DFT results

Within DFT-PBEsol, Bi at the Ta position (Bi_Ta) in thoreaulite (Ta2SnO6) (1 of 8 replaced) (remark: doubtful) is found to have a theoretical widest gap near the Fermi level of 1.221 eV.
Within DFT-r2SCAN, a sheet of ZrTiI4 is found to have a theoretical widest gap near the Fermi level of 0.338 eV and a theoretical gap between filled and empty levels of 0.338 eV.
Within N12-SX, Ge at the Bi position (Ge_Bi) in demicheleite-(Cl) (BiSCl) (space group Pnma, no. 62) (1 of 8 replaced) (remark: doubtful) is found to have a theoretical widest gap near the Fermi level of 1.327 eV. Experimentally, undoped BiSCl (Pnma) has a band gap of 1.9 eV (powder).
trigonal InGa5P3As3 (space group P3m1, no. 156) was studied in DFT-PBEsol, where its theoretical widest gap near the Fermi level equals 0.233 eV and its theoretical gap between filled and empty levels equals 0.233 eV.
Within DFT-HSE06, a neutral Se-on-Ag antisite defect (Se_Ag) in monoclinic SrYAgSe3 (space group C2/m, no. 12) (36-atom simulation cell) (remark: doubtful: a hybrid seldom loses a moment, so this one has probably kept a false state from its start) is found to have a theoretical widest gap near the Fermi level of 1.365 eV, a theoretical gap between filled and empty levels of 0.000 eV, a net spin moment of the cell of 0.000 μB and a largest spin moment on one atom of 0.000 μB.
Neutral H in an interstitial position (H_i) in rhombohedral ZnO (space group R3m, no. 160) (32-atom simulation cell) was studied in DFT-PBEsol, where its theoretical widest gap near the Fermi level equals 0.544 eV and its theoretical gap between filled and empty levels equals 0.000 eV. Measurements on undoped ZnO (wurtzite, P63mc) find a band gap of 3.37 eV.
A neutral vacant S site (Va_S) (site 1 of 3) in monoclinic TiPt2S3Se3 (space group Cm, no. 8) (27-atom simulation cell) was studied in r²SCAN+D3(BJ), where its theoretical widest gap near the Fermi level equals 0.274 eV and its theoretical gap between filled and empty levels equals 0.000 eV.
Within HSE06+D3(BJ), InSbSe (space group Cm) is found to have a theoretical widest gap near the Fermi level of 1.507 eV and a theoretical gap between filled and empty levels of 1.507 eV.
A freestanding sheet of TiS2I2 was studied in DFT-HSE06, where its theoretical widest gap near the Fermi level equals 1.779 eV and its theoretical gap between filled and empty levels equals 1.779 eV.
Neutral Li in an interstitial position (Li_i) in orthorhombic CaFeGaO4 (space group Cmcm, no. 63) (28-atom simulation cell) was studied in r²SCAN+rVV10, where its theoretical widest gap near the Fermi level equals 1.800 eV and its theoretical gap between filled and empty levels equals 0.000 eV.
Sc2GaAlN4 (space group I-4) was studied in GW (G₀W₀@r²SCAN), where its theoretical widest gap near the Fermi level equals 3.965 eV and its theoretical gap between filled and empty levels equals 3.965 eV.
Within DFT-PBEsol, Ba at the Lu position (Ba_Lu) (site 2 of 3) in monoclinic YLuO3 (space group Cm, no. 8) (1 of 6 replaced) is found to have a theoretical widest gap near the Fermi level of 3.655 eV and a theoretical gap between filled and empty levels of 0.130 eV.
Within DFT-r2SCAN, stannite Cu2ZnGeS4 is found to have a theoretical widest gap near the Fermi level of 0.776 eV and a theoretical gap between filled and empty levels of 0.776 eV. Measurements on Cu2ZnGeS4 (I-42m) find a band gap of 2.25 eV (stannite, 300 K, direct).
BeZn3SeTe3 (space group Cm) was studied in DD-r²SCANH, where its theoretical widest gap near the Fermi level equals 2.298 eV and its theoretical gap between filled and empty levels equals 2.298 eV.
A neutral vacant Pt site (Va_Pt) in a sheet of MnPt3O8 (36-atom simulation cell) was studied in HISS (remark: not the ground state; doubtful: the run may have ended in a false, metastable or unconverged electronic or spin state), where its theoretical widest gap near the Fermi level equals 1.822 eV, its theoretical gap between filled and empty levels equals 1.822 eV and its net spin moment of the cell equals 5 μB.
Within DFT (LDA), Ir substituting for Si in SrSiO3 (space group Pm-3m) (1 in 8) is found to have a theoretical widest gap near the Fermi level of 2.147 eV and a theoretical gap between filled and empty levels of 0.000 eV.
A neutral vacant Te site (Va_Te) (site 2 of 3) in monoclinic ordered Mg0.5Zn0.5S0.25Te0.75 (space group Pm, no. 6) (32-atom simulation cell) was studied in DFT-HSE06, where its theoretical widest gap near the Fermi level equals 2.408 eV and its theoretical gap between filled and empty levels equals 2.408 eV.
Within DFT-HSE06, Al substituting for C (site 1 of 2) in SrZnC2N4 (space group P21/m) (1 in 8) (remark: doubtful: a missing or small moment may come from starting with too little spin, or none) is found to have a theoretical widest gap near the Fermi level of 3.424 eV and a theoretical gap between filled and empty levels of 0.000 eV.
S at the O position (S_O) (site 3 of 4) in monoclinic MgSnGe2O7 (space group C2, no. 5) (dopant: S, 14.3%) was studied in DFT-HSE06, where its theoretical widest gap near the Fermi level equals 3.651 eV and its theoretical gap between filled and empty levels equals 3.651 eV.
rhombohedral AgInSe2 (space group R-3m, no. 166) was studied in PBEsol0, where its theoretical widest gap near the Fermi level equals 0.675 eV and its theoretical gap between filled and empty levels equals 0.675 eV. Experimentally, AgInSe2 (chalcopyrite, I-42d) has a band gap of 1.24 eV (300 K).
Within DFT-r2SCAN, Ge at the Al position (Ge_Al) in orthorhombic CuAlSSe (space group I212121, no. 24) (1 of 8 replaced) is found to have a theoretical widest gap near the Fermi level of 0.852 eV and a theoretical gap between filled and empty levels of 0.000 eV.
Within DFT-r2SCAN, Au at the Ag position (Au_Ag) in orthorhombic Ag2HgSnS2Te2 (space group Fmm2, no. 42) (1 of 8 replaced) (remark: doubtful: the cells may differ in a second way, such as a distortion that only some of them made, so their differences needn't come from the stated change) is found to have a theoretical widest gap near the Fermi level of 0.410 eV and a theoretical gap between filled and empty levels of 0.410 eV.
Si substituting for Ge in Sr2AlGeAs (space group P-1) (1 in 6) was studied in DFT-HSE06, where its theoretical widest gap near the Fermi level equals 0.610 eV and its theoretical gap between filled and empty levels equals 0.610 eV.
Te substituting for Br in C2NH8Br (space group P21/m) (1 in 4) was studied in GW (G₀W₀@r²SCAN), where its theoretical widest gap near the Fermi level equals 3.357 eV and its theoretical gap between filled and empty levels equals 2.735 eV.